- hexagonal CaP4Rh6 (P-6m2): DFT (r2SCAN) net spin moment 0.00 μB per atom
- NiCoO2 (R-3m): DFT (r2SCAN) V/N 9.2 Å³/atom
- Hf4NiPt (P4/nbm): DFT-PBE density 14.09 g/cm3, ΔE vs. competing phases -11 meV atom⁻¹, atomisation energy per atom 6.54 eV per atom, electronic DOS g(EF) 0.95 per eV per atom
- monoclinic CsF4K3 (C2/m): hybrid DFT (HSE06) theoretical min. direct gap 7.75 eV, density 3.15 g/cm3, ΔE vs. competing phases 22 meV atom⁻¹
- monoclinic LiSeTeY (C2/m): hybrid DFT (HSE06) V/N 27.6 Å³/atom
- tetragonal GaSr2 (I4/mmm): DFT (r2SCAN) theoretical E_gap 0.00 eV
- cubic MgMo2O4 (Fd-3m): r2SCAN+U E_form -2.25 eV per atom
- scheelite-type SrMoO4 (I41/a): DFT-PBE E_form -2.58 eV per atom [lab value: formation enthalpy -370 kcal/mol (298 K)]
- hexagonal Pa3Ru3Th4 (P63mc): DFT (r2SCAN) E_form -0.37 eV per atom
- trigonal B4N3Sc2Ti3 (P-3m1): DFT-PBE E_form -1.43 eV per atom
- FePd (Fd-3m): DFT (r2SCAN) net spin moment 1.70 μB per atom [lab value: FePd (alloy, Fm-3m): saturation moment per atom 1.685 μB (magnetic induction)]
- BaZn3P3 (Pm-3n): DFT (r2SCAN) net spin moment 0.00 μB per atom